Computed values

Calculations on GaP in C2/m, No. 12 with GGA-PBEsol yield a cell volume per atom of 20.2 A^3/atom. Measurements on GaP (F-43m) find a volume of 20.24 Å³/atom (diffraction).
Calculations on ThCu2Ge2 in I4/mmm, No. 139 with PET-MAD-S 1.6 (machine-learned potential) yield a cell volume per atom of 17.4 A^3/atom.
Calculations on NaIn3 in Fm-3m, No. 225 with GGA-PBE yield a cell volume per atom of 26.9 A^3/atom.
Calculations on ScNi6C2S2 in Pm, No. 6 with PET-OMat-S (machine-learned potential) yield a cell volume per atom of 13.4 A^3/atom.